Compound; Space group; System; Theory; Remark; Result; observed
MnMoTa₂; P4/mmm, #123; -; GGA-PBEsol; -; bulk modulus B 248 GPa; -
CuAu-ordered GaP₀.₅As₀.₅; P4̄m2, #115; (001) biaxial strain, ε_∥ = +1%; GGA-PBEsol; -; "computed maximum gap around the Fermi energy 0.926 eV; computed occupied-unoccupied gap 0.926 eV"; unstrained GaP0.5As0.5 (alloy, F-43m): band gap = 2.0 eV (300 K)
WC-type TaN; -; substitutional B on the N site (B_N), on 1 of 18 sublattice sites; r2SCAN+SOC; doubtful: it includes the strain energy of another functional's geometry; ΔE_sub 3.31 eV; -
ordered Si₀.₅Ge₀.₅; Imm2, #44; neutral Si vacancy (V_Si) (site 3 of 5), Si-rich limit, 32-atom supercell; r²SCAN; -; E_form 3.25 eV; -
Mn2Cr3GaS8; R-3m; -; PBEsol+DMFT; -; "maximum PM-phase persistent d-shell moment 4.708 Bohr magnetons; max. instantaneous d moment 4.741 Bohr magnetons"; -
RuTa; -; (010) thin film, t ≈ 10 Å, outermost Ru atoms replaced with Cu; mBEEF; -; work function φ 4.63 eV; -
LuScMn3FeC4; C2; -; SOGGA11; -; volume per atom 11.2 Å³ per atom; -
MgAsP; Pna2₁, #33; -; r²SCAN; -; formation energy -0.42 eV per atom; -
PdSrPO₅; C2/c, #15; -; HSE; doubtful: a missing or small moment may come from starting with too little spin, or none; DOS near E_F (about ±0.4 eV) 0.079 states/eV per atom; -
Ta2CrS5Se; Cm; sheet, 1 layer; rVV10; -; magnetic moment 0.22 μ_B/atom; -
Ga₃Co₄Ta(100); I4/mmm, #139; d_slab = 6.1 Å; r²SCAN; -; magnetic moment 0.36 μ_B/atom; -
wurtzstannite ZnCu₂GeS₄; -; substitutional Ag on the Cu site (Ag_Cu), on 1 of 8 sublattice sites; r2SCAN+SOC; doubtful: it includes the strain energy of another functional's geometry; ΔE_sub 0.53 eV; -